Calculated properties

Calculations on HfTi2PdNi3P4 (Pm, No. 6) (constrained to the HfTi2PdNi3As4 lattice) with rev-vdW-DF2 yield a near-Fermi-level density of states (DOS, window half-width ≈ 0.4 eV) of 0.441 states/eV per atom.
With HSE03, we obtain for Zr3Ru3Si2Ge (P-62m) (P-62m order with 50% unlike pairs) a near-Fermi-level density of states (DOS, window half-width ≈ 0.4 eV) of 0.369 states/eV per atom.
With DFT (PBEsol), we obtain for Ni2Au3CuSn6 (P-31c, No. 163) a near-Fermi-level density of states (DOS, window half-width ≈ 0.4 eV) of 0.398 states/eV per atom.
Calculations on Zr2NbMoS8 (Imm2, No. 44) with GFN1-xTB (tight binding) yield a near-Fermi-level density of states (DOS, window half-width ≈ 0.4 eV) of 0.582 states/eV per atom.
Calculations on Zr5PtFe4 (P4/mmm, No. 123) (FM spin arrangement) with DFT (PBEsol) yield a near-Fermi-level density of states (DOS, window half-width ≈ 0.4 eV) of 0.760 states/eV per atom, a spin polarization around the Fermi energy of 14.21 % and a largest atomic spin magnetic moment of 0.905 Bohr magnetons.
Calculations on Y5Ti3N8 (R-3m) (+1.6% uniaxial strain along [1-100], other dimensions held) with DFT (PBEsol) yield a near-Fermi-level density of states (DOS, window half-width ≈ 0.4 eV) of 0.276 states/eV per atom, an elastic strain energy of 3.704 meV atom⁻¹ and a stress along the uniaxial loading direction (positive for tension) of 5.968 GPa.
Calculations on C10H6As4O4 (Fmmm, No. 69) with optB88-vdW yield a near-Fermi-level density of states (DOS, window half-width ≈ 0.4 eV) of 0.062 states/eV per atom.
Calculations on PtPdSb4 (Imma, No. 74) with DFT (r2SCAN) yield a near-Fermi-level density of states (DOS, window half-width ≈ 0.4 eV) of 0.316 states/eV per atom and a total-energy difference E − E(ordered P4/mmm) of 0.939 meV atom⁻¹.
With DFT (PBEsol), we obtain for Au8Ba2Bi3As (Pm, No. 6) a near-Fermi-level density of states (DOS, window half-width ≈ 0.4 eV) of 0.315 states/eV per atom.
Calculations on Hf4MoGe3 (I4/mcm, No. 140) with DFT (r2SCAN) yield a near-Fermi-level density of states (DOS, window half-width ≈ 0.4 eV) of 0.481 states/eV per atom, a Voigt–Reuss–Hill shear modulus of 74.93 GPa, a VRH Young's modulus of 194.3 GPa, an elastic tensor component C11 of 301.1 GPa, an elastic tensor component C12 of 116.6 GPa and an elastic tensor component C13 of 80.07 GPa.
Calculations on VAu2 (Cmcm) (+3.6% biaxial strain in the (010) plane) with HLE17 yield a near-Fermi-level density of states (DOS, window half-width ≈ 0.4 eV) of 0.585 states/eV per atom and a largest atomic spin magnetic moment of 2.799 Bohr magnetons.
With hybrid DFT (HSE06), we obtain for ReCu2Zn (P4/mmm, No. 123) a near-Fermi-level density of states (DOS, window half-width ≈ 0.4 eV) of 0.318 states/eV per atom.
With DFT (PBEsol), we obtain for PdPt6Ni5 (Immm, No. 71) a near-Fermi-level density of states (DOS, window half-width ≈ 0.4 eV) of 1.450 states/eV per atom, a spin polarization around the Fermi energy of -35.71 % and a largest atomic spin magnetic moment of 0.783 Bohr magnetons.
Calculations on Y5NbZn6 (Immm, No. 71) with DFT (PBEsol) yield a near-Fermi-level density of states (DOS, window half-width ≈ 0.4 eV) of 0.825 states/eV per atom.
With BEEF-vdW, we obtain for HfTi2Fe3Ir3Ga3 (Imm2, No. 44) a near-Fermi-level density of states (DOS, window half-width ≈ 0.4 eV) of 0.341 states/eV per atom.
With DFT (PBEsol), we obtain for La5ScSb6 (C2/m) a near-Fermi-level density of states (DOS, window half-width ≈ 0.4 eV) of 0.223 states/eV per atom.
Calculations on Ga7N3As4 (R3m, No. 160) (at 8 GPa) with DFT-LDA yield a near-Fermi-level density of states (DOS, window half-width ≈ 0.4 eV) of 0.075 states/eV per atom.
With DFT (PBEsol), we obtain for MgZnLa2In2 (C2/m, No. 12) (remark: doubtful: it relaxed to a cell whose proportions differ from the given one's by over 8%) a near-Fermi-level density of states (DOS, window half-width ≈ 0.4 eV) of 0.904 states/eV per atom.
Calculations on Ba2FeCu3Ga10 (Cm) (at 10 GPa) with GAM yield a near-Fermi-level density of states (DOS, window half-width ≈ 0.4 eV) of 0.380 states/eV per atom.
Calculations on CrN (I4/mmm, No. 139) with PBEsol+SOC yield a near-Fermi-level density of states (DOS, window half-width ≈ 0.4 eV) of 0.798 states/eV per atom, a largest atomic spin magnetic moment of 2.131 Bohr magnetons and a maximum absolute site-resolved orbital moment m_orb of 0.031 Bohr magnetons. As measured, CrN (orthorhombic antiferromagnetic, Pnma) has an ordered moment of 2.36 μB (for Cr, neutron diffraction).
With AM05, we obtain for CuAsSe4 (I41md) a near-Fermi-level density of states (DOS, window half-width ≈ 0.4 eV) of 0.772 states/eV per atom.
Calculations on Cu2CdSnS4 (P1) with DFT (r2SCAN) yield a near-Fermi-level density of states (DOS, window half-width ≈ 0.4 eV) of 0.252 states/eV per atom and a total-energy difference E − E(ordered I-42m) of 85.47 meV atom⁻¹.
With DFT (PBEsol), we obtain for ZnMoN2 (P-6m2, No. 187) a near-Fermi-level density of states (DOS, window half-width ≈ 0.4 eV) of 0.366 states/eV per atom and a total-energy difference E − E(ordered P63/mmc) of 311.4 meV atom⁻¹.
With r²SCAN+D3(BJ)-ATM, we obtain for ordered Hf0.75Ti0.25Pd3 (P-3m1, No. 164) a near-Fermi-level density of states (DOS, window half-width ≈ 0.4 eV) of 0.220 states/eV per atom.
Calculations on DyCuPb (P4/nmm, No. 129) with HISS (remark: doubtful: the cells may be in different spin or electronic states, so their differences needn't come from the stated change) yield a near-Fermi-level density of states (DOS, window half-width ≈ 0.4 eV) of 0.420 states/eV per atom, a spin polarization around the Fermi energy of 17.34 % and a largest atomic spin magnetic moment of 5.067 Bohr magnetons.
With GFN1-xTB (tight binding), we obtain for Ti4GeSe10 (P-3m1, No. 164) a near-Fermi-level density of states (DOS, window half-width ≈ 0.4 eV) of 1.512 states/eV per atom.
With hybrid DFT (HSE06), we obtain for PtRuNiSi3 (Pm) a near-Fermi-level density of states (DOS, window half-width ≈ 0.4 eV) of 0.155 states/eV per atom.
With r²SCAN+SOC, we obtain for Ir2Rh4Al3Sn3 (Pmmm, No. 47) a near-Fermi-level density of states (DOS, window half-width ≈ 0.4 eV) of 0.376 states/eV per atom.
With r²SCAN-L, we obtain for Pt5PdSe12 (C2/m, No. 12) a near-Fermi-level density of states (DOS, window half-width ≈ 0.4 eV) of 0.213 states/eV per atom.
With DFT (PBEsol), we obtain for FePd3Pt5 (Imm2, No. 44) (AFM stacking of FM (001) layers) a near-Fermi-level density of states (DOS, window half-width ≈ 0.4 eV) of 1.073 states/eV per atom and a largest atomic spin magnetic moment of 3.314 Bohr magnetons.
Calculations on Co4CuSe8 (F-43m) (+1% biaxial strain in the (111) plane) with SCAN yield a near-Fermi-level density of states (DOS, window half-width ≈ 0.4 eV) of 0.462 states/eV per atom.
Calculations on W2Ti2S3Te5 (P3m1, No. 156) with HSE12s+SOC yield a near-Fermi-level density of states (DOS, window half-width ≈ 0.4 eV) of 0.220 states/eV per atom.